[r2SCAN+rVV10+SOC] Ga10Cu3FeBa2 (Cm), at 7.5 GPa: density of states within about 0.4 eV of the Fermi level = 0.337 states/eV per atom
[WC] InAu6O8 (Fm-3m): density of states within about 0.4 eV of the Fermi level = 0.434 states/eV per atom
[PBEsol] VO2 (Cmcm), +1.5% biaxial strain in the (001) plane: density of states within about 0.4 eV of the Fermi level = 0.423 states/eV per atom, spin polarisation near the Fermi level = 81.96 %, largest spin moment on one atom = 1.573 μB, energy relative to the unstrained cell = 3.514 meV/atom, mean in-plane stress, positive in tension = 3.668 GPa
[PBEsol] V7Cr6 (R-3m), +3% biaxial strain in the (0001) plane (remark: doubtful: the average over energy may be far from the value at the Fermi level itself, and can even change the other way): density of states within about 0.4 eV of the Fermi level = 1.046 states/eV per atom
[r2SCAN-L] PdF2-type CoF2, spins parallel: density of states within about 0.4 eV of the Fermi level = 0.876 states/eV per atom, spin polarisation near the Fermi level = -99.90 %, largest spin moment on one atom = 2.704 μB; vs experiment: CoF2 (P42/mnm): ordered moment = 2.57 μB (for Co, at a low temperature)
[vdW-DF] Fe3N2 (I4/mmm), no spin: density of states within about 0.4 eV of the Fermi level = 1.617 states/eV per atom
[PBEsol] SnCd6SSe6 (R3m), on the lattice of Pb6SnSSe6 (remark: doubtful: a control may not isolate what it is meant to, or may not be quite as described): density of states within about 0.4 eV of the Fermi level = 0.072 states/eV per atom
[PBEsol] Sb3Te4 (P6_3/m): density of states within about 0.4 eV of the Fermi level = 0.509 states/eV per atom
[r2SCAN+rVV10] PtRu5CoW5 (Imm2), on the lattice of Nb5CoRu5Pt: density of states within about 0.4 eV of the Fermi level = 0.838 states/eV per atom, spin polarisation near the Fermi level = 1.21 %, largest spin moment on one atom = 1.804 μB
[SG4] NbW3Se8 (P-6m2): density of states within about 0.4 eV of the Fermi level = 0.237 states/eV per atom
[r2SCAN+SOC] Sn2GeTeSe3 (P1): density of states within about 0.4 eV of the Fermi level = 0.337 states/eV per atom
[PBEsol] CuAg2NTe4 (I-42m): density of states within about 0.4 eV of the Fermi level = 0.606 states/eV per atom, energy relative to the I-4 order = 49.23 meV/atom